Computed values

Within DFT-LDA, a 2D sheet of Br4 Ca1 Cd1 (#12) (1 layer) is found to have an electron affinity χ of 4.40 eV.
Within DFT (PBEsol), Al on the Si site in Sb2 Si1 Zn1 (#160) (1 in 13) is found to have a DOS within ~0.4 eV of EF of 0.217 states/eV per atom.
Ga on the Si site in B2 Mo5 Si1 (#69) (1 in 4) was studied in DFT (PBEsol), where its DOS within ~0.4 eV of EF equals 0.606 states/eV per atom.
A (001) slab of beta-SbO2 (#15) (6.5 Å film) was studied in DFT (PBEsol), where its average distance from each atom to its closest neighbor equals 1.955 Å, its slab thickness between the outermost nuclei equals 6.572 Å and its minimum distance between any two atoms equals 1.937 Å.
The (11-20) surface of YScAlN3 (P3m1) (8.0 Å film) was studied in DFT (PBEsol), where its theoretical band gap equals 0.69 eV.
Within PW91, a (100) slab of ZrGa2-type TiAl2 (11.8 Å film) (remark: doubtful: it includes the strain energy of another functional's geometry) is found to have a γ_surf of 1.69 J/m^2.
Fe on the Cr site in Cr1 N3 Sr3 (#176) (1 in 4) was studied in r2SCAN meta-GGA, where its lattice parameter along the a axis equals 7.747 Å, its cell length c equals 5.240 Å, its average nearest-neighbor distance at the 3-coordinate dopant site equals 1.765 Å and its relative change in volume per atom equals -0.795 %.
A (100) slab of O2 Ru1 (#136) (8.9 Å film) was studied in DFT (PBE) (remark: doubtful: it includes the strain energy of another functional's geometry), where its γ_surf equals 1.35 J/m^2.
Within PBE0@PBE, a (11-20) slab of Al1 As1 Ga1 Sb1 (#160) (8.3 Å film) is found to have a theoretical band gap of 1.99 eV.
The (110) surface of YScN2 (P4/mmm) (11.8 Å film) was studied in r2SCAN+rVV10, where its electron affinity χ equals 2.98 eV.
When ScN (Fm-3m) is measured, the bulk modulus is 221 GPa (powder, synchrotron XRD in a diamond anvil cell to 53.9 GPa). rock-salt ScN (#225) was studied in PET-OMAD-S (machine-learned potential), where its bulk modulus equals 194 GPa.
Within PW91, Br3 Cl3 Cs2 Pb1 Sn1 (#6) is found to have a V/N of 36.9 Å3/atom.
Within DFT (PBE), a (11-20) slab of In1 N1 P1 Sc1 (#160) (3.8 Å film) is found to have a valence band maximum below the vacuum level of 5.40 eV.
A (100) slab of C5 Ti1 Zr4 (#12) (19.0 Å film) was studied in DFT (PBE), where its γ_surf equals 3.55 J/m^2.
In the lab, GaP (F-43m) shows an ionisation energy of 5.86 eV. A (10-10) slab of wurtzite GaP (#186) (16.6 Å film) was studied in r2SCAN meta-GGA, where its valence band maximum below the vacuum level equals 5.42 eV.
Al2 As2 Ga3 P3 (#8) was studied in r2SCAN meta-GGA (remark: doubtful: it includes the strain energy of another functional's geometry), where its mixing energy relative to Ga3Al2P5 and Ga3Al2As5 in the Cm structure equals 11.87 meV/atom.